crystal & symmetry & system & functional & remark & result & measured \\
\hline
GaB2NP2 & P3m1 & - & rSCAN & - & volume 11.7 Å3/atom & - \\
KIrS2 & R3m & - & LDA & - & orientationally averaged effective hole mass (harmonic average) 0.956 m0 & - \\
Pb3Sn3S2Se4 & P-3m1 & - & HSE06 & - & calculated minimum direct band gap 0.200 eV & - \\
1T-chromium diselenide & - & - & r²SCAN+rVV10 & - & unit cell dimension a 3.521 Å; c 5.655 Å; theoretical density 5.743 g/cm³; nearest-neighbor distance averaged over all atoms 2.486 Å; mean separation ⟨d⟩ between chromium and its 6 closest neighbors 2.486 Å & a = 3.399, c = 5.915 Å (octahedral coordination) \\
Ga4PAs2Sb & R3m & - & PET-OMAD-S (machine-learned potential) & - & volume 23.4 Å3/atom & - \\
In4Al2NP5 & Pm & - & HISS & - & calculated bandgap 0.83 eV & - \\
aluminum antimonide & - & (001) biaxial strain, ε = -3.6% & r²SCAN & without LO-TO splitting & highest optical phonon frequency at Γ 334 cm⁻¹ & unstrained AlSb (F-43m): highest zone-centre phonon 319 cm⁻¹ (infrared reststrahlen reflectivity) \\
Be2GeSiAs4 & I-4 & - & BEEF-vdW & - & m_e* 0.31 m0 & - \\
c-boron arsenide & - & -1.5% uniaxial strain parallel to [001] & r²SCAN & - & volume 13.6 Å3/atom & unstrained BAs (F-43m): volume 13.63 Å³/atom (diffraction) \\
Zr2PtS6 & P-3m1 & +2% uniaxial strain parallel to [1-100] & HSE06+D3 & - & minimum optical phonon frequency ω_min at the Γ point (imaginary modes negative) 21.22 cm⁻¹ & - \\
AlPdNiIn & F-43m & - & SevenNet-l3i5 (machine-learned potential) & - & minimum optical phonon frequency ω_min at the Γ point (imaginary modes negative) 94.90 cm⁻¹ & - \\
Sr2Sb2O2S3 & C2/m & - & MACE-MPA-0 (machine-learned potential) & - & ΔE_f -1.60 eV per atom & - \\